crystal; symmetry; system; method; remark; result; experimental value
BaSi2; P6/mmm; -; PBE+D3(BJ); -; "density of states within about 0.2 eV of the Fermi level 0.582 states/eV per atom; mean Fermi velocity 5.522 10⁵ m/s; shear modulus (Hill average) 22.19 GPa; Young's modulus (Hill average) 58.71 GPa; elastic constant C11 73.46 GPa; elastic constant C12 58.10 GPa"; -
Sr2TiRuO6; I4/m; +0.8% biaxial strain parallel to (001); AM05; -; "density of states within about 0.2 eV of the Fermi level 0.344 states/eV per atom; spin polarisation near the Fermi level -28.51 %; largest spin moment on one atom 1.264 μB"; -
TiS2; P-3m1; +0.5% biaxial strain in the (0001) plane; PBE+D3(BJ); doubtful; density of states within about 0.2 eV of the Fermi level 0.170 states/eV per atom; -
TaMo2N3; P-3m1; at 6 GPa; SCAN; -; density of states within about 0.2 eV of the Fermi level 0.539 states/eV per atom; -
ordered IrSi0.25Ge0.75; Cm; -; GGA-PBEsol; -; density of states within about 0.2 eV of the Fermi level 0.283 states/eV per atom; -
W2MoN3; P-6m2; -; WC; -; density of states within about 0.2 eV of the Fermi level 0.534 states/eV per atom; -
NiCuAl3; P-3m1; -; revPBE; -; density of states within about 0.2 eV of the Fermi level 0.188 states/eV per atom; -
Pt4Ge3Si3; P-6m2; on the lattice of Pt4Sn3Si3; GGA-PBE; -; density of states within about 0.2 eV of the Fermi level 0.418 states/eV per atom; -
Si2CGe; Pmn21; -0.75% biaxial strain parallel to (001); TPSS; -; "density of states within about 0.2 eV of the Fermi level 0.128 states/eV per atom; energy relative to the unstrained cell 1.189 meV/atom; mean in-plane stress, positive in tension -1.633 GPa"; -
Ta2W3; C2/m; -; GGA-PBE; -; density of states within about 0.2 eV of the Fermi level 0.523 states/eV per atom; -
CsLaTi2Se6; P-6m2; -; GGA-PBE; -; density of states within about 0.2 eV of the Fermi level 0.364 states/eV per atom; -
Pb2FeI6; Fm-3m; -; GGA-PBEsol; doubtful; density of states within about 0.2 eV of the Fermi level 0.295 states/eV per atom; -
ordered In0.8Ga0.2Bi; I-4m2; constrained to the In4GaSb5 lattice; DFT-LDA; doubtful; density of states within about 0.2 eV of the Fermi level 0.062 states/eV per atom; -
FeSn2; P4/mmm; -; r2SCAN meta-GGA; -; "density of states within about 0.2 eV of the Fermi level 0.241 states/eV per atom; mean Fermi velocity 8.085 10⁵ m/s; spin polarisation near the Fermi level 30.23 %; largest spin moment on one atom 2.246 μB"; FeSn2 (C16 (CuAl2 type), I4/mcm): ordered moment 1.64 μB (for Fe, 5 K)
MnFe; P4/mmm; -4.5% biaxial strain parallel to (100); GGA-PBE; doubtful; "density of states within about 0.2 eV of the Fermi level 1.512 states/eV per atom; mean Fermi velocity 3.268 10⁵ m/s; energy relative to the unstrained cell 90.66 meV/atom; mean in-plane stress, positive in tension -32.57 GPa"; -
bcc Co; -; -; rSCAN; -; "density of states within about 0.2 eV of the Fermi level 0.915 states/eV per atom; mean Fermi velocity 5.110 10⁵ m/s; spin polarisation near the Fermi level -72.13 %; largest spin moment on one atom 2.030 μB"; Co (Im-3m): ordered moment 1.7 μB (film, for Co)
Ti3W3Ir2; Pmm2; -1.2% biaxial strain in the (001) plane; r2SCAN meta-GGA; -; "density of states within about 0.2 eV of the Fermi level 0.572 states/eV per atom; energy relative to the unstrained cell 8.293 meV/atom; mean in-plane stress, positive in tension -7.052 GPa"; -
ordered Mo0.5W0.5; Cmm2; -; GGA-PBE; -; density of states within about 0.2 eV of the Fermi level 0.550 states/eV per atom; -
Cd3SSeTe; I4mm; -; GGA-PBE; -; density of states within about 0.2 eV of the Fermi level 0.148 states/eV per atom; -
YZn5; P6/mmm; -; WC; -; density of states within about 0.2 eV of the Fermi level 0.316 states/eV per atom; -
orthorhombic FeB4; -; -; GGA-PBE; -; density of states within about 0.2 eV of the Fermi level 0.312 states/eV per atom; -
L10 FePt; P4/mmm; -; DFT-LDA; -; "density of states within about 0.2 eV of the Fermi level 0.664 states/eV per atom; mean Fermi velocity 5.046 10⁵ m/s; spin polarisation near the Fermi level -36.40 %; largest spin moment on one atom 2.820 μB"; ordered moment 2.8 μB (for Fe, by neutron diffraction, on a bulk sample)
Pb5C3Ge2; R3m; external pressure of 2 GPa; r2SCAN meta-GGA; -; density of states within about 0.2 eV of the Fermi level 0.277 states/eV per atom; -
IrSi2; Fm-3m; [001] axis strained by +2.4%, remaining dimensions unchanged; r2SCAN meta-GGA; -; "density of states within about 0.2 eV of the Fermi level 0.328 states/eV per atom; mean Fermi velocity 8.468 10⁵ m/s; energy relative to the unstrained cell 5.498 meV/atom; uniaxial stress, positive in tension 4.810 GPa"; -
CaGeSe3; -; 2D sheet; PBEsol+D3(BJ); -; density of states within about 0.2 eV of the Fermi level 0.738 states/eV per atom; -
LaScPb; I4/mmm; -; DFT-LDA; -; density of states within about 0.2 eV of the Fermi level 1.578 states/eV per atom; -
TaMoSe2Te2; P-6m2; +1.2% [1-100] uniaxial strain; optB88-vdW; -; "density of states within about 0.2 eV of the Fermi level 0.582 states/eV per atom; energy relative to the unstrained cell 1.319 meV/atom; uniaxial stress, positive in tension 1.376 GPa"; -
NbW2CN2; P-6m2; -; PBE+SOC; -; density of states within about 0.2 eV of the Fermi level 0.281 states/eV per atom; -
MoP; P-6m2; -; r2SCAN meta-GGA; -; "density of states within about 0.2 eV of the Fermi level 0.361 states/eV per atom; mean Fermi velocity 6.591 10⁵ m/s"; -
Rh; Fm-3m; -; rSCAN; -; "density of states within about 0.2 eV of the Fermi level 1.259 states/eV per atom; mean Fermi velocity 6.324 10⁵ m/s; shear modulus (Hill average) 161.4 GPa; Young's modulus (Hill average) 406.9 GPa; elastic constant C11 444.9 GPa; elastic constant C12 202.2 GPa"; shear modulus 153 GPa, Young's modulus 378 GPa (fcc, 293 K, dynamic), C11 413 GPa (single crystal), C12 194 GPa (single crystal)
Li3Ga; Fm-3m; -; GGA-PBEsol; -; "density of states within about 0.2 eV of the Fermi level 0.388 states/eV per atom; mean Fermi velocity 8.226 10⁵ m/s"; -
GeSi6C; Pm; -; RPBE; -; density of states within about 0.2 eV of the Fermi level 0.084 states/eV per atom; -